Calculations on Sn3S2Se in No. 71 ((100) biaxial strain, ε = -2%) with PBEsol yield a maximum distance from S to its first-shell neighbors of 2.876 angstrom and a lattice strain Δd/d_0 of the (100) planes of 1.586 %. Calculations on Ni2Al3 in No. 166 (+2% [0001] uniaxial strain) with PBE yield a lattice parameter a of 2.755 angstrom, a lattice parameter c of 31.57 angstrom, a calculated density of 4.762 g/cm3, a mean nearest-neighbour distance of 2.510 angstrom, a d_min(Al–first shell) of 2.449 angstrom and a maximum distance from Al to its first-shell neighbors of 2.882 angstrom. Measurements on unstrained Ni2Al3 (hexagonal, P-3m1) find a density of 4.76 g/cm³. Calculations on beta-tin nitride in No. 176 with r2SCAN (remark: doubtful) yield a m_h* (harmonic average over directions) of 2.738 m_e. Calculations on AgF2 (silver(II) fluoride) in No. 136 with r²SCAN+D4 yield a N(E) within ~0.2 eV of E_F of 0.544 states/eV per atom. With MACE-MPA-0 (machine-learned potential), we obtain for PbGeO4 in No. 109 (remark: without LO-TO splitting) a maximum zone-center phonon frequency (no LO-TO splitting) of 681 1/cm. With SevenNet-0 (machine-learned potential), we obtain for TiZrCa2O6 in No. 123 a ΔE_f of -3.08 eV atom⁻¹. With SevenNet-l3i5 (machine-learned potential), we obtain for AlGa3Sb2As2 in No. 115 a lowest Γ-point phonon frequency excluding acoustic modes (imaginary reported as negative) of 53.85 1/cm. With PBE, we obtain for Rb2MgCaF6 in No. 225 (+0.5% [001] uniaxial strain) a cell volume per atom of 16.1 A^3/atom. With PBEsol, we obtain for Ta2SiGe in Pmmm a N(E) within ~0.2 eV of E_F of 0.425 states/eV per atom and an average v_F of 7.650 10⁵ m/s. Calculations on Bi4NO4Br in No. 12 with HSE06 yield a calculated bandgap of 1.24 eV. With PBEsol, we obtain for a sheet of Hf2TiS6 (+0.75% biaxial strain in its plane) an ionisation energy of 6.17 eV. Calculations on In2O3 (indium oxide) in No. 160 with HSE06@PBE yield a calculated bandgap of 1.83 eV. As measured, In2O3 (bixbyite) has an optical gap of 3.7 eV (onset of strong direct absorption, not the fundamental gap, optical absorption). With LDA, we obtain for a two-dimensional (2D) nanosheet of Ga4N3Cl3 a lattice parameter a of 3.226 angstrom, a unit-cell parameter b of 16.08 angstrom, a mean nearest-neighbour distance of 1.942 angstrom and a height difference Δz between the highest and lowest atoms of 5.525 angstrom. With r2SCAN, we obtain for B3 aluminum antimonide (-2.4% strain along [110], no Poisson relaxation) a lowest Γ-point phonon frequency excluding acoustic modes (imaginary reported as negative) of 319.8 1/cm and a mean clamped-ion dielectric constant of 10.09. Experimentally, unstrained AlSb (cubic, F-43m) has an electronic permittivity of 10. With r2SCAN, we obtain for wurtzite CdTe in P63mc a lowest Γ-point phonon frequency excluding acoustic modes (imaginary reported as negative) of 28.34 1/cm. With HSEsol, we obtain for LaNbO4 (lanthanum niobate) in No. 13 (with the lattice vectors of YNbO4) a calculated minimum direct band gap of 5.325 eV. As measured, LaNbO4 (C2/c) has an optical gap of 4.35 eV (from a fit that allows for excitons, at an unstated temperature, by diffuse reflectance, on a powder).